Crystal	Space group	System	Method	Remark	Result	experiment
CaB2Se4	Cccm	-	r2SCAN+rVV10	-	calculated smallest direct gap 1.680 eV	-
BaSe₃	#113	under uniaxial strain of +3.6% in the [100] direction	sX-LDA	-	calculated smallest direct gap 1.445 eV	unstrained BaSe3 (P-421m): smallest direct gap 1.7 eV (powder, optical absorption edge)
CaO	#186	-	r2SCAN+rVV10+SOC	-	calculated smallest direct gap 3.646 eV	CaO (phase not stated): smallest direct gap 6.88 eV (2 K, at X)
Lu4S3O4	Amm2	-	r2SCAN+D3(BJ)	-	calculated smallest direct gap 2.203 eV	-
InZn₂NO₂	#36	lattice fixed to that of Zn₂GaNO₂	sX-LDA	-	calculated smallest direct gap 1.841 eV	-
MgCsRbBrCl₃	#107	(001) in-plane biaxial strain of +3%	SCAN+rVV10	-	calculated smallest direct gap 5.275 eV	-
Al₃PSb₂	#156	under an applied pressure of 3 GPa	PBEsol+D3	-	calculated smallest direct gap 0.352 eV	-
MgCu2HfTe4	I-42m	-3% biaxial strain in the (001) plane, other dimensions held	LMBJ	-	calculated smallest direct gap 1.171 eV	-
AgAlS2	R3m	-	HSE06	-	calculated smallest direct gap 2.800 eV	AgAlS2 (chalcopyrite, I-42d): band gap 3.13 eV
HgNaSbSe₄	#82	lattice fixed to that of NaHgSbS₄	GW (G0W0@HSE06)	-	calculated smallest direct gap 2.491 eV	-
LiKSSe4	I-4	-	HSE06	-	calculated smallest direct gap 1.814 eV	-
Si	#12	+4.5% equibiaxial strain in (001), other strain components zero	B3LYP	-	calculated smallest direct gap 1.448 eV	unstrained Si (Fd-3m): smallest direct gap 3.37 eV (0 K, at Gamma point)
Ga₂Sr₃O₆	#139	-	HSE06	-	calculated smallest direct gap 3.559 eV	-
MgBa₄S₅	#166	lattice fixed to that of Ba₄MgSe₅	mBEEF	-	calculated smallest direct gap 3.021 eV	-
TiLi₂N₂	#164	-	QSGW	-	calculated smallest direct gap 3.010 eV	-
Al₂Ga₃InP₆	#156	-	HSE06	-	calculated smallest direct gap 1.893 eV	-
CdPtSn2O6	Cmmm	at 3 GPa	HSE06	doubtful	calculated smallest direct gap 1.623 eV	-
SnGa₂MgN₄	#121	-	HSE12s	-	calculated smallest direct gap 2.699 eV; hole mass (harmonic mean over directions) 0.454 m_e; shear modulus (Hill average) 90.40 GPa; Young's modulus (Hill average) 231.1 GPa; elastic constant C11 235.5 GPa; elastic constant C12 139.3 GPa	-
IrAgS₂	#166	-	r2SCAN0	-	calculated smallest direct gap 3.203 eV	-
Sn₃Hf₂S₁₀	#164	-	HSE06+D3(BJ)	-	calculated smallest direct gap 2.500 eV	-
LuSi₂TaO₈	#82	lattice fixed to that of LaSi₂TaO₈	PBE0	-	calculated smallest direct gap 5.783 eV	-
V₄Ba₅O₁₅	#164	lattice fixed to that of Ba₅Nb₄O₁₅	HSE06	-	calculated smallest direct gap 2.602 eV	-
YSc2InN4	Cmmm	+1% biaxial strain in the (001) plane	PBEsol+SOC	-	calculated smallest direct gap 0.742 eV	-
BaGe₂O₅	#15	-	HSE06	-	calculated smallest direct gap 4.060 eV	-
AlCa₂AsO₆	#225	lattice fixed to that of Sr₂AlAsO₆	PBEsol	doubtful: two programs disagree under PBEsol	calculated smallest direct gap 1.475 eV	-
delafossite CuYO₂	#166	+2.4% equibiaxial strain in (0001), other strain components zero	WC	-	calculated smallest direct gap 2.712 eV	-
Al₂OsTi	#216	-	BEEF-vdW	-	calculated smallest direct gap 0.335 eV	-
Pb₃Mg₂S₅	#166	under uniaxial strain of -2% in the [1-100] direction	r2SCAN+rVV10	-	calculated smallest direct gap 1.256 eV	-
GaLi₂BSe₄	#82	-	PBEsol0	-	calculated smallest direct gap 4.024 eV	-
AgPO₃	#12	-	HSE06	-	calculated smallest direct gap 1.929 eV; hole mass (harmonic mean over directions) 1.022 m_e	-
AgScSSe	#160	-	r2SCANh	-	calculated smallest direct gap 2.741 eV	-
Mg2CdO3	C2/c	on the lattice of Mg2ZnO3	optB86b-vdW	-	calculated smallest direct gap 2.386 eV	-